monoclinic NiFe₃B₄ (space group Pm) / PET-OMat-S (machine-learned potential) / volume: 8 Å^3/atom
(001)-oriented α-cristobalite SiO₂ surface (space group P4₁2₁2), t_film = 8.5 Å / PBE / electron affinity χ: 4.0 eV; vs measured: SiO2 (amorphous): electron affinity = 0.9 eV (300 K, approximate)
hexagonal WSSe (space group P6̄m2), neutral S monovacancy, 24-atom supercell / optB88-vdW / computed widest DOS gap near the Fermi level E_F: 0.205 eV / computed electronic gap between occupied and empty levels: 0.205 eV; vs measured: WSSe (P3m1): optical gap = 1.84 eV (film, 1 layer, photoluminescence band centre)
Ta4InTe4Se4 (space group F-43m), (001) surface, 11.2 Å film / PBEsol (remark: doubtful: it includes the strain energy of another functional's geometry) / surface energy per unit area: 0.3 J/m2
CsRbSnCl6 (space group F-43m), neutral Sn vacancy, 36-atom cell / MS2 / computed widest DOS gap near the Fermi level E_F: 1.429 eV / computed electronic gap between occupied and empty levels: 1.429 eV
(110)-oriented orthorhombic NiPdCoMn surface (space group Pmm2), t_film = 4.2 Å / PBEsol / D(E) averaged from about 0.2 eV below to about 0.2 eV above E_F: 1.102 states/eV per atom / DOS spin polarization near E_F: -61.99 % / maximum atom-resolved spin moment: 3.580 Bohr magnetons
monoclinic Ga₃Al₅PAs₇ (space group Cm) / GFN1-xTB (tight binding) / modulus of rigidity (Hill average): 29.93 GPa / polycrystalline Young's modulus (Hill): 77.62 GPa / maximum phonon frequency at Γ (simulation cell): 395.8 cm^-1 / ΔH_mix relative to Ga₈PAs₇ (Cm) and Al₈PAs₇ (Cm): -28.71 meV/atom / Hill-averaged Poisson ratio: 0.297 / hardness (Vickers, empirical estimate): 4.519 GPa
(010)-oriented monoclinic Bi₂Sb₂Te₅Se surface (space group Cm), t_film = 8.6 Å / r2SCAN (remark: doubtful: it includes the strain energy of another functional's geometry) / surface energy per unit area: 0.3 J/m2
tetragonal TiCaO₃ perovskite / rigid-ion Morse (force field) / volume: 11 Å^3/atom; vs measured: volume = 11.76 Å³/atom (298 K, diffraction)
reidite (ZrSiO4) (space group I41/a) / PW91 / computed widest DOS gap near the Fermi level E_F: 4.173 eV / computed electronic gap between occupied and empty levels: 4.173 eV; vs measured: ZrSiO4 (body-centred tetragonal, I41/amd): band gap = 6.5 eV (approximate)
In3P2As (space group P3m1), neutral As vacancy, 24-atom cell, from the pure elements / PBE (remark: doubtful: it includes the strain energy of another functional's geometry) / E_form: 2.0 eV
(010)-oriented orthorhombic Ru₂WZr₃Si₃ surface (space group Amm2), t_film = 11.8 Å / r2SCAN (remark: doubtful: it includes the strain energy of another functional's geometry) / surface energy per unit area: 2.6 J/m2